{"formula": "WMoSe4", "case": "sheet, +2% biaxial strain in its plane", "xc": "DFT (PBE)", "computed smallest direct gap [eV]": 1.272}
{"formula": "Ge₂Ga₂O₅", "sg": "P3̄m1", "xc": "hybrid DFT (HSE06)", "computed smallest direct gap [eV]": 1.702}
{"formula": "TaCu₂Al", "sg": "P4mm", "xc": "DFT (PBE)", "formation energy [eV/atom]": -0.1}
{"formula": "SbO₂", "sg": "P4₂/mnm", "xc": "MACE-MPA-0 (machine-learned potential)", "formation energy [eV/atom]": -1.4, "lab value": "Sb2O4 (phase not stated): formation enthalpy -907.5 kJ/mol (298 K)"}
{"formula": "MnBiSbTe₄", "case": "2D sheet", "xc": "r²SCAN+rVV10", "remark": "doubtful", "electron effective mass [m_e]": 0.24}
{"formula": "WSSe", "case": "sheet, +3% uniaxial strain in its plane, at right angles to a shortest lattice vector, other dimensions held", "xc": "DFT (PBEsol)", "mean distance to the nearest neighbour [Å]": 2.447, "height between the outermost atoms [Å]": 3.339, "shortest distance from Se to its first shell of neighbours [Å]": 2.525, "longest distance from Se to its first shell of neighbours [Å]": 2.552}
{"formula": "trigonal Mg₃As₂", "xc": "DFT-LDA", "computed band gap [eV]": 0.8, "lab value": "Mg3As2 (cubic, Ia-3): band gap 2.6 eV"}
{"formula": "K₂TaNbO₆", "sg": "P4mm", "xc": "DFT (r2SCAN)", "formation energy [eV/atom]": -2.9}
{"formula": "ZnSeO3", "sg": "Pbca", "case": "+2.25% uniaxial strain along [100]", "xc": "DFT (PBEsol)", "lattice constant a [Å]": 6.334, "lattice constant b [Å]": 11.85, "lattice constant c [Å]": 7.247, "density [g/cm³]": 4.696, "mean distance to the nearest neighbour [Å]": 1.778, "shortest distance from Se to its first shell of neighbours [Å]": 1.715, "lab value": "ZnSeO3 (Pbca): a = 6.225, b = 11.976, c = 7.188 Å (diffraction, on the paper's own axes); unstrained ZnSeO3 (β): density 4.71 g/cm³"}
{"formula": "Cd₄Zn₂S₃Se₃", "sg": "P3m1", "case": "sheared by +4.5% between the [112̄0] and [0001] axes", "xc": "DFT (r2SCAN)", "computed smallest direct gap [eV]": 1.217}
{"formula": "InSbPAs", "sg": "Pmm2", "case": "+1.5% biaxial strain in the (010) plane", "xc": "DFT (PBE)", "computed band gap [eV]": 0.0}
{"formula": "Sb₂S₃", "case": "2D sheet", "xc": "PW91", "ionization potential [eV]": 5.6}
{"formula": "zinc-blende CuCl", "sg": "F-43m", "case": "+2% uniaxial strain along [001], other dimensions held", "xc": "DFT (PBEsol)", "energy relative to the unstrained cell [meV/atom]": 1.301, "uniaxial stress, positive in tension [GPa]": 1.371}
{"formula": "TiMo₂SnSe₈", "sg": "C2/m", "xc": "DFT (r2SCAN)", "volume [Å³/atom]": 23}
{"formula": "gamma-InSe", "case": "uniaxial [0001] strain of +3%", "xc": "r²SCAN+D3(BJ)-ATM", "remark": "without LO-TO splitting", "highest zone-center phonon [cm-1]": 228, "lab value": "unstrained InSe (gamma (layered), R3m): highest zone-centre phonon 227 cm⁻¹ (Raman)"}
{"formula": "TiTa3Nb2C3", "sg": "Cm", "xc": "DFT (r2SCAN)", "lattice constant a [Å]": 11.11, "lattice constant b [Å]": 3.123, "lattice constant c [Å]": 7.399, "density [g/cm³]": 10.88, "mean distance to the nearest neighbour [Å]": 2.168, "β of the conventional cell [°]": 104.9}
{"formula": "GeBiSbSe₄", "sg": "I4̄m2", "xc": "DFT (PBEsol)", "formation energy [eV/atom]": -0.2}
{"formula": "VMoN₂", "sg": "P6₃/mmc", "case": "P3̄m1 ordered phase, 25% dissimilar pairs", "xc": "PET-MAD-S 1.6 (machine-learned potential)", "volume [Å³/atom]": 9}
{"formula": "LiScAs2O7", "sg": "C2", "case": "-2.4% uniaxial strain along [100]", "xc": "DFT (PBE)", "electron effective mass [m_e]": 0.59}
{"formula": "SrPbZr2O6", "sg": "Pmm2", "case": "at 5 GPa", "xc": "MACE-MPA-0 (machine-learned potential)", "volume [Å³/atom]": 15}
{"formula": "Co₂NiPtGe₂Si₂", "sg": "I4mm", "xc": "DFT (PBEsol)", "remark": "doubtful", "density of states within about 0.4 eV of the Fermi level [states/eV per atom]": 0.527}
{"formula": "Mn3AgZn4", "sg": "Cmmm", "xc": "WC", "density of states within about 0.2 eV of the Fermi level [states/eV per atom]": 0.641, "spin polarisation near the Fermi level [%]": -52.35, "largest spin moment on one atom [μB]": 3.162}
{"formula": "MoMn", "sg": "Pm-3m", "xc": "DFT (PBEsol)", "volume [Å³/atom]": 13}
{"formula": "HfWO₅", "sg": "Pm", "xc": "DFT (PBEsol)", "volume [Å³/atom]": 14}